Calculated properties

chalcopyrite CuGaSe2 (I-42d), Hf substituting for Ga, 25% Hf by WC (remark: doubtful) => net spin magnetic moment per cell 0.065 μ_B, largest atomic spin magnetic moment 0.024 μ_B
VCr2AlB4 (Pmmm, No. 47), Fe on the Cr site, sublattice concentration 1/8 by HISS => N(E) within ~0.4 eV of EF 0.209 states/eV per atom
ZrTi2In5 (I4/mmm), (100) surface, 4.3 Å film by HSE06 hybrid DFT => N(E) within ~0.2 eV of EF 0.988 states/eV per atom
Mo2SeS3 (Pm, No. 6), free-standing 2D crystal, 1-layer slab by DFT-LDA (remark: doubtful) => ionization energy 6.22 eV
AgCuS (Pnma), (100) surface, 4.0 Å film by r²SCAN+D3(BJ)-ATM => electron affinity χ 3.14 eV
In4Ga4P3As5 (P3m1), S substituting for P (next to 3 Ga and 1 In), 1 in 9 by HSE06 hybrid DFT (remark: doubtful) => net spin magnetic moment per cell 0.000 μ_B, largest atomic spin magnetic moment 0.000 μ_B
Ta8Mo (I4/mmm, No. 139), (101) slab, 12.3 Å thick by vdW-DF-C09 (remark: doubtful: it includes the strain energy of another functional's geometry) => surface formation energy 3.28 J/m^2
wolframite-type MgMoO4 (P2/c, No. 13), Te on the Mo site, sublattice concentration 1/4 by MN15 => theoretical largest energy gap near the Fermi level 6.078 eV, theoretical E_gap (HOMO-LUMO) 6.078 eV; vs lab value: undoped MgMoO4 (C2/m): band gap = 4.97 eV (single crystal, optical absorption edge)
In8P5As3 (P3m1, No. 156), neutral In-site vacancy (site 6 of 8), 48-atom supercell, elemental reference states by MACE-MPA-0 (machine-learned potential) => E_f 3.18 eV
RhAgAuZn3 (I4/mmm, No. 139) by r²SCAN+SOC => N(E) within ~0.4 eV of EF 0.253 states/eV per atom, formation energy referenced to the P4/mmm phases of RhAu2Zn3 and RhAg2Zn3 -19.41 meV atom⁻¹
M-fergusonite LuNbO4, Gd on the Lu site, sublattice concentration 1/4 by r2SCAN meta-GGA => net spin magnetic moment per cell 7 μ_B, largest atomic spin magnetic moment 6.871 μ_B
MgMnF4 (C2/c, No. 15), (110) slab, 9.2 Å thick by r2SCAN meta-GGA => largest atomic spin magnetic moment 4.448 μ_B